A (110)-oriented surface of La-Au compound LaAu in Pm$\bar{3}$m (21.0 Å thick) was studied in PBE, where its work function equals 2.10 eV.
the cadmium antimonide CdSb in Pbca was studied in r²SCAN, where its lattice constant a equals 6.544 Å, its lattice constant b equals 8.330 Å, its lattice constant c equals 8.634 Å, its density equals 6.611 g/cm³, its mean distance to the nearest neighbour equals 2.828 Å and its shortest distance between two atoms equals 2.827 Å. As measured, CdSb (Pbca) has a = 6.471, b = 8.253, c = 8.526 Å (quoted from Almin, on the paper's own axes) and a density of 6.92 g/cm³ (orthorhombic).
Within r²SCAN, the lead tin telluride PbSnTe$_2$ in P4/mmm is found to have a volume of 33.5 Å³/atom.
The (101) surface of LaRu2P2 in I4/mmm (11.3 Å film) was studied in PET-MAD-S 1.6 (machine-learned potential), where its surface energy equals 1.65 J/m2.
A Pb-for-Hf substitution (Pb$_\text{Hf}$) (next to 3 C and 3 N) in Hf$_2$CrCN$_2$ in P3m1 (Pb doping level: 12.5%) was studied in AM05, where its density of states within about 0.4 eV of the Fermi level equals 0.319 states/eV per atom, its spin polarisation near the Fermi level equals 4.64 %, its net spin moment of the cell equals 9.024 μB and its largest spin moment on one atom equals 2.292 μB.
A (010)-oriented surface of gallium aluminum antimonide GaAlSb$_2$ in Cm (8.3 Å thick) was studied in PBEsol, where its work function equals 4.55 eV.
Within LDA, a (11$\bar{2}$0)-oriented surface of indium gallium antimonide In$_2$GaSb$_3$ in P3m1 (9.0 Å thick) is found to have an ionization potential of 4.64 eV.
Within PBEsol, a (110)-oriented surface of ZrHf$_2$CN$_2$ in I4mm (9.1 Å thick) is found to have a work function of 2.59 eV.